Computed values

WAs2 (P-6m2) was studied in Hartree-Fock, where its cell volume per atom equals 19.7 A^3/atom.
AgIn3Sb2Te2 (P-4m2) was studied in GAM, where its softest optical mode frequency at q = 0 (negative if unstable) equals 27.94 cm-1.
orthorhombic TlKS3 (Cmc21, no. 36) was studied in PET-OMat-S (machine-learned potential), where its cell volume per atom equals 28.2 A^3/atom.
Within optB88-vdW, rhombohedral La2S3 (R-3c, no. 167) is found to have a cell volume per atom of 29.8 A^3/atom. As measured, La2S3 (Pnma) has a volume of 25.78 Å³/atom (diffraction).
La3YS6 (P3m1) (-0.5% biaxial strain in the (11-20) plane) was studied in r2SCAN50, where its theoretical Eg (direct) equals 5.552 eV.
Within GAM, rhombohedral NiPt (R-3m, no. 166) is found to have a theoretical electronic band gap of 0.00 eV. Experiment gives Pt0.5Ni0.5 (alloy, disordered fcc, Fm-3m) a band gap of 0 eV (a metal, no gap).
Within MS1, orthorhombic Ag2BaSiSe2S2 (Fmm2, no. 42) is found to have a hole effective mass (harmonic mean over directions) of 0.517 m_0.
tetragonal PdMg2 (I4/mcm, no. 140) was studied in PBEsol (remark: without LO-TO splitting), where its top zone-centre optical mode equals 286 cm-1.
Within OFR2, monoclinic AlCu2Mo (P2/m, no. 10) (lattice fixed to that of TiCu2Al) (remark: doubtful) is found to have an average electron speed at the Fermi level of 3.329 10⁵ m/s.
NaAsSe2 (R-3m) was studied in LC-ωPBE, where its theoretical Eg (direct) equals 6.049 eV. As measured, NaAsSe2 (gamma, monoclinic Pc) has a band gap of 1.87 eV (powder, 300 K, diffuse reflectance).
orthorhombic Ga3PAs2 (Pmm2, no. 25) was studied in PBEsol (remark: without LO-TO splitting), where its top zone-centre optical mode equals 359 cm-1.
Within PET-OMat-S (machine-learned potential), MgFeNi2C (P4/mmm) is found to have a formation energy from the elements of -0.11 eV/atom.
Within MACE-MPA-0 (machine-learned potential), hexagonal MoAlSiN (P63mc, no. 186) is found to have a formation energy from the elements of -0.08 eV/atom.
Within PBEsol, hexagonal ZnNiBa (P-6m2, no. 187) is found to have an elastic stiffness coefficient c13 of 32.18 GPa, an elastic stiffness coefficient c33 of 63.32 GPa, an elastic stiffness coefficient c44 of 22.08 GPa, a direction-averaged ωp of 3.632 eV, an intraband plasma energy for polarisation parallel to the basal plane of 3.791 eV and an intraband plasma energy for polarisation parallel to the c axis of 3.292 eV.
tetragonal In2ZnSe4 (P-42m, no. 111) was studied in GW (G0W0@r2SCAN), where its theoretical electronic band gap equals 2.03 eV. As measured, In2ZnSe4 (I-4) has a band gap of 1.82 eV.
orthorhombic Al6PdCuSr2 (Amm2, no. 38) was studied in HSE06, where its bulk modulus equals 68 GPa.